Computed values

TiRuAl4 (Amm2) | r2SCAN | volume: 14.9 Å³ per atom
CaSnAs2O8 (C2/m) | PBEsol | volume: 13.6 Å³ per atom
MgZrIrAl (F-43m) | r2SCAN | volume: 16.5 Å³ per atom
Co3CuAl2 (P4mm), biaxially strained by -3% in the (001) plane | r2SCAN | volume: 11.4 Å³ per atom
Ca4Si2Se7S (Pm) | PET-OMAD-S+D3(BJ) (machine-learned potential) | volume: 23.2 Å³ per atom
Ca2HgP2 (I4/mmm) | PET-OMat-S (machine-learned potential) | volume: 27.6 Å³ per atom
Ra2AsI (R-3m), -3% uniaxial strain along [11-20] | PET-MAD-S 1.6 (machine-learned potential) | volume: 46.7 Å³ per atom
ScPtNiZn (F222) | optPBE-vdW | volume: 15.2 Å³ per atom
Ti2MoNi (Cmmm) | PBEsol | volume: 14.3 Å³ per atom
KCl2 (I4/mmm) | MACE-MPA-0 (machine-learned potential) | volume: 35.9 Å³ per atom
NiCu3 (Pmmm) | LDA | volume: 10.6 Å³ per atom
Ca4Bi6O13 (Amm2), pressurized to 15 GPa | MACE-MPA-0+D3(BJ) (machine-learned potential) | volume: 14.0 Å³ per atom
AlB2As3 (I-4m2), pressurized to 5 GPa | PBEsol | volume: 15.8 Å³ per atom
InAlSSe (Pm) | rev-vdW-DF2 | volume: 26.0 Å³ per atom
Ge2Si (I-4m2) | r2SCAN | volume: 21.8 Å³ per atom
NiPTe (P3m1) | BEEF-vdW | volume: 19.2 Å³ per atom
BeCN2 (I-4m2), +3% biaxial strain in the (001) plane | PBEsol | volume: 9.9 Å³ per atom
Rh2Sn3Si (Fmm2) | BEEF-vdW | volume: 19.1 Å³ per atom
Mg2BeZnSe4 (I-42m) | PET-MAD-S 1.6+D3(BJ) (machine-learned potential) | volume: 22.5 Å³ per atom
Rb3Bi3Te2SSe3 (Cm) | r2SCAN+rVV10 | volume: 33.3 Å³ per atom
B1 CdO | r2SCAN+rVV10 | volume: 12.9 Å³ per atom [expt.: volume 12.94 Å³/atom (diffraction)]
W5Mo (P4/mmm) | r2SCAN-L | volume: 16.1 Å³ per atom
MgZn3Te2SSe (Amm2) | PBEsol | volume: 25.2 Å³ per atom
BeZn2SeTe2 (Imm2) | PBEsol | volume: 23.9 Å³ per atom